We ran HSE12s on the (11-20) surface plane of Nb3TiC2Ge2 (space group P3m1, no. 156) (4.7 Å slab) and found that its calculated band gap is 0.00 eV.
We ran MACE-MPA-0 (machine-learned potential) on the (10-10) surface plane of Y3Ni2CuAl3 (space group P-62m, no. 189) (12.1 Å slab) and found that its specific surface energy is 1.35 J m⁻².
When the (100) surface of AgTeI (space group C2/m) (10.9 Å film) is calculated with HSE06 (remark: doubtful: it includes the strain energy of another functional's geometry), the specific surface energy is 0.05 J m⁻².
When the P(i)^{0} defect in Ba3Sb2P (space group P-62m, no. 189) (36 atoms/cell) is calculated with MVS, the calculated maximum bandgap in the neighbourhood of the Fermi energy is 0.451 eV and the calculated energy gap between occupied and unoccupied states is 0.000 eV.
We ran r²SCAN on Si substituting for As (next to 2 As and 8 V) in V5As3 (space group C2/c) (1 in 12) (remark: doubtful: the average over energy may be far from the value at the Fermi level itself, and can even change the other way) and found that its mean density of states in a window of roughly ±0.4 eV centred on E_F is 0.707 states/eV per atom.
When the (11-20) surface plane of HgSnBi2 (space group R-3m, no. 166) (8.8 Å slab) is calculated with PET-OMat-S (machine-learned potential), the specific surface energy is 0.26 J m⁻².
When the (010) surface of HfCoSi (space group Pnma) (3.8 Å film) is calculated with vdW-DF2, the mean density of states in a window of roughly ±0.2 eV centred on E_F is 1.048 states/eV per atom.
We ran rMS-RPBEl on a neutral V vacancy (site 1 of 2) in HfNb3V2N6 (space group P3m1) (48-atom cell) and found that its mean density of states in a window of roughly ±0.4 eV centred on E_F is 0.367 states/eV per atom.
When the (11-20) surface plane of IrRhCoCu (space group P3m1, no. 156) (5.3 Å slab) is calculated with HSE06, the mean density of states in a window of roughly ±0.2 eV centred on E_F is 0.291 states/eV per atom, the spin polarisation in the vicinity of the Fermi level is -24.49 % and the largest local magnetic moment (spin contribution) is 2.348 μB.
When Mg3IrCu2 (space group P-3m1, no. 164) is calculated with GGA-PBEsol (remark: without LO-TO splitting), the highest optical phonon frequency at Γ is 320 1/cm.
When CsKLaBiSe4 (space group P2/m) is calculated with HSE06, the atomic volume is 33.8 Å3/atom.
When the (100) surface of CaPtPdGa5 (space group Imm2) (9.8 Å film) is calculated with OFR2 (remark: doubtful: it includes the strain energy of another functional's geometry), the specific surface energy is 1.03 J m⁻².
When a neutral Si-on-Mg antisite (next to 2 Mg, 8 Rh and 4 Si) in Mg2Rh3Si (space group Cmmm) (36-atom cell, from the pure elements) is calculated with PET-OMAD-S (machine-learned potential), the energy of formation is -1.09 eV.
When the Ni(Cu) defect in LaCuO2 (space group P63/mmc, no. 194) (on 1 of 8 sublattice sites) is calculated with MS1, the calculated maximum bandgap in the neighbourhood of the Fermi energy is 1.303 eV and the calculated energy gap between occupied and unoccupied states is 0.000 eV.
When GdCd2 (space group P6/mmm, no. 191) is calculated with GGA-PBEsol, the mean density of states in a window of roughly ±0.4 eV centred on E_F is 1.355 states/eV per atom, the spin polarisation in the vicinity of the Fermi level is -44.65 % and the largest local magnetic moment (spin contribution) is 7.231 μB.
We ran LDA on Cu2GeS3 (space group Cmc21) (remark: doubtful: it includes the strain energy of another functional's geometry) and found that its enthalpy of formation is -0.41 eV per atom. Measurements on Cu2GeS3 (Cc) find a formation enthalpy of -213.7 kJ/mol (298 K, EMF with Cu4RbCl3I2 solid electrolyte).
We ran HSE06 on the Se(Ag) defect in chalcopyrite AgGaTe2 (on 1 of 8 sublattice sites) and found that its calculated maximum bandgap in the neighbourhood of the Fermi energy is 0.862 eV and its calculated energy gap between occupied and unoccupied states is 0.000 eV. When undoped AgGaTe2 (chalcopyrite, I-42d) is measured, the band gap is 1.32 eV (direct).
When Cd2HgC3N6 (space group C2/m) is calculated with SCAN+rVV10 (remark: doubtful: the cell and its end members may not have kept one structure), the mixing enthalpy with respect to R-3m CdCN2 and R-3m HgCN2 is -0.543 meV/atom.
When the (010) surface of TaNi4Ga (space group C2/m) (3.9 Å film) is calculated with HSE06, the mean density of states in a window of roughly ±0.2 eV centred on E_F is 0.466 states/eV per atom.
We ran r²SCAN+rVV10 on Ge2BiSb3Te8 (space group Cm, no. 8) and found that its calculated maximum bandgap in the neighbourhood of the Fermi energy is 0.259 eV and its calculated energy gap between occupied and unoccupied states is 0.259 eV.
We ran GGA-PBEsol on the (110) surface plane of Ti4FeZn (space group P4/mmm, no. 123) (6.2 Å slab) and found that its E_vac − E_F is 4.14 eV.
When Hf2Al (space group I4/mcm, no. 140) is calculated with r²SCAN, the mean density of states in a window of roughly ±0.4 eV centred on E_F is 0.968 states/eV per atom.
When Hf4Bi2SbP (space group P-3m1) is calculated with WC, the mean density of states in a window of roughly ±0.4 eV centred on E_F is 0.324 states/eV per atom.
We ran GGA-PBEsol on the (001) surface plane of LaAl3O6 (space group C2/c, no. 15) (5.4 Å slab) and found that its E_vac − E_CBM is 1.93 eV.
We ran GGA-PBEsol on the V(Sr)^{0} defect (site 2 of 2) in SrCu (space group Pnma, no. 62) (32 atoms/cell) and found that its mean density of states in a window of roughly ±0.4 eV centred on E_F is 0.553 states/eV per atom.
We ran HSE06 on the (001) surface plane of SrSnF6 (space group Fm-3m, no. 225) (8.7 Å slab) and found that its ionisation energy is 10.88 eV.
We ran r²SCAN on NbNi2 (space group P63/mmc, no. 194) and found that its mean density of states in a window of roughly ±0.4 eV centred on E_F is 1.276 states/eV per atom.
When the Cu(Ir) defect (site 2 of 5) in Ru9Ir5 (space group P3m1, no. 156) (20% Cu-doped) is calculated with vdW-DF-C09, the mean density of states in a window of roughly ±0.4 eV centred on E_F is 0.867 states/eV per atom.
When B2NP (space group P-4m2, no. 115) is calculated with sX-LDA, the calculated maximum bandgap in the neighbourhood of the Fermi energy is 1.647 eV and the calculated energy gap between occupied and unoccupied states is 1.647 eV.
We ran r²SCAN on the Sn(Fe) defect in Heusler FeCo2Ga (on 1 of 8 sublattice sites) and found that its mean density of states in a window of roughly ±0.4 eV centred on E_F is 0.478 states/eV per atom, its spin polarisation in the vicinity of the Fermi level is -17.82 %, its total magnetization of the cell is 37.3 μB and its largest local magnetic moment (spin contribution) is 2.997 μB.
When the I(S) defect (site 1 of 3) in Li5GaS4 (space group P21/m, no. 11) (on 1 of 16 sublattice sites) is calculated with r²SCAN+D3(BJ)-ATM, the total magnetization of the cell is 1 μB and the largest local magnetic moment (spin contribution) is 0.247 μB.
When the (11-20) surface plane of ordered Mg0.5Zn0.5S (space group P3m1, no. 156) (5.8 Å slab) is calculated with HSE12, the calculated lowest direct band-gap energy E_dir is 4.434 eV.